First-principles data

(001) HfTiN2 surface (space group Pmmn, orthorhombic), film 5.3 angstroms in thickness / r²SCAN+D3(BJ)-ATM / WF: 4.0 eV
(110) Mo surface, film 15.7 angstroms in thickness / DFT (LDA) / WF: 4.5 eV; vs observed: work function = 4.95 eV ((110) face)
(11-20) Ge3C surface (space group P3m1, trigonal), film 5.4 angstroms in thickness / DFT-PBE / WF: 4.6 eV
(111) Al surface, film 21.0 angstroms in thickness / DFT (r2SCAN) / WF: 4.1 eV; vs observed: work function = 4.3 eV (single crystal, (111) face)
TiB (space group Pnma), (001) surface, 11.3 Å film / DFT (r2SCAN) / WF: 3.8 eV
galena (PbS) (space group Fm-3m, cubic), (110) surface, film 6.4 angstroms in thickness / hybrid DFT (HSE06) / WF: 4.5 eV; vs observed: PbS (Fm-3m): work function = 4.8 eV
(010) SrPb surface (space group Cmcm, orthorhombic), film 6.1 angstroms in thickness / DFT-PBEsol / WF: 2.3 eV
sudburyite (PdSb) (space group P63/mmc), (10-10) surface, 7.0 Å film / DFT (LDA) / WF: 4.9 eV
(100) W4BO surface (space group I-4m2, tetragonal), film 8.7 angstroms in thickness / DFT (LDA) / WF: 4.9 eV
GaN, (001) surface slab, thickness ≈ 8 Å, Ti substituted for the outermost Ga / PW91 / WF: 2.2 eV
(001) rock salt ScN surface, film 9.0 angstroms in thickness / WC / WF: 3.5 eV
PdAuSn2 (space group P-3m1), (11-20) surface, 4.2 Å film / DFT-PBE / WF: 4.2 eV
(101) RuNiSi4 surface (space group P4/mmm, tetragonal), film 9.6 angstroms in thickness / DFT-PBE / WF: 5.0 eV
(001) TaB surface (space group Fm-3m, cubic), film 18.4 angstroms in thickness / DFT-PBEsol / WF: 4.9 eV; vs observed: TaB (Cmcm): work function = 2.9 eV
SbVC2 (space group R3m, rhombohedral), ultrathin sheet, 4-layer-thick film / DFT-PBE (remark: doubtful) / WF: 5.6 eV
(11-20) Li2Ag surface (space group R3m, rhombohedral), film 4.4 angstroms in thickness / DFT-PBE / WF: 2.9 eV
(11-20) InB3P2Sb2 surface (space group R3m, rhombohedral), film 5.6 angstroms in thickness / DFT-PBE / WF: 5.0 eV
(001) MnP-type PdGe surface (space group Pnma, orthorhombic), film 9.3 angstroms in thickness / DFT-PBEsol / WF: 4.6 eV
(001) Ta2TiGe2Si4 surface (space group C222, orthorhombic), film 13.4 angstroms in thickness / DFT-PBE / WF: 4.2 eV
(110) CsCl-type RuAl surface, film 10.6 angstroms in thickness / DFT (r2SCAN) / WF: 4.8 eV
(010) In2GaAsSb2 surface (space group Imm2, orthorhombic), film 6.7 angstroms in thickness / PBE+D3 / WF: 4.6 eV
(11-20) LiGaGe surface (space group P6_3mc, hexagonal), film 8.4 angstroms in thickness / DFT-PBEsol / WF: 3.8 eV
(10-10) NiAs-type NiBi surface, film 14.5 angstroms in thickness / PBE+rVV10L / WF: 4.2 eV
(11-20) MoSi3C4 surface (space group P3m1, trigonal), film 4.6 angstroms in thickness / DFT-PBEsol / WF: 4.9 eV
Zr4S4Te3Se, ultrathin sheet / DFT-PBEsol (remark: doubtful) / WF: 4.9 eV
CoAgCu2 (space group P-6m2), (11-20) surface, 6.5 Å film / DFT (r2SCAN) / WF: 4.4 eV
(010) IrPtSi2 surface (space group P2_1/m, monoclinic), film 5.3 angstroms in thickness / DFT-PBEsol / WF: 4.9 eV
(110) Mn surface (space group Fm-3m, cubic), film 12.4 angstroms in thickness / DFT-PBEsol (remark: doubtful) / WF: 4.4 eV; vs observed: Mn (I-43m): work function = 3.76 eV (photoelectric)
(001) CeTe surface (space group Fm-3m, cubic), film 12.5 angstroms in thickness / DFT-PBEsol / WF: 3.1 eV
(10-10) ScHfSi surface (space group P6_3/mmc, hexagonal), film 16.1 angstroms in thickness / DFT-PBE / WF: 3.4 eV
(110) B2 WMo surface, film 17.9 angstroms in thickness / DFT-PBE / WF: 4.7 eV
Al2TeSe, Sn-for-Al substitution (Sn_Al) (next to 1 Al and 3 Te) in a sheet, substituted fraction x = 1/18 / revPBE+D3 (remark: doubtful) / WF: 3.6 eV